{"formula": "C14 Mn2Ti", "expt.": "Young's modulus = 217 GPa (micro-indentation at room temperature)", "xc": "r²SCAN", "shear modulus G [GPa]": 93, "elastic modulus [GPa]": 206}
{"formula": "Cu2Ti2MgP4", "sg": "P-3m1", "xc": "r²SCAN", "shear modulus G [GPa]": 66, "elastic modulus [GPa]": 167}
{"formula": "Au3CaGe", "sg": "P4/nmm", "xc": "r²SCAN", "shear modulus G [GPa]": 20, "elastic modulus [GPa]": 56}
{"formula": "LuRu", "sg": "Pm-3m", "xc": "r²SCAN", "shear modulus G [GPa]": 57, "elastic modulus [GPa]": 149}
{"formula": "ScTi2B2N2", "sg": "R-3m", "xc": "PBE", "shear modulus G [GPa]": 203, "elastic modulus [GPa]": 477}
{"formula": "Gd2CCl", "sg": "R-3m", "xc": "r²SCAN", "shear modulus G [GPa]": 48, "elastic modulus [GPa]": 118}
{"formula": "CrSi2", "sg": "I4/mmm", "expt.": "CrSi2 (P6222): shear modulus = 147 GPa, Young's modulus = 354.6 GPa (single crystal)", "xc": "r²SCAN", "shear modulus G [GPa]": 191, "elastic modulus [GPa]": 442}
{"formula": "ZrTiTe4", "sg": "P2/m", "xc": "r²SCAN", "shear modulus G [GPa]": 14.9, "elastic modulus [GPa]": 36}